Computed values

r²SCAN+rVV10 gives AuCu3-type TmIn3 a lattice parameter a of 4.546 Å. As measured, TmIn3 (Pm-3m) has a = 4.561 Å (diffraction).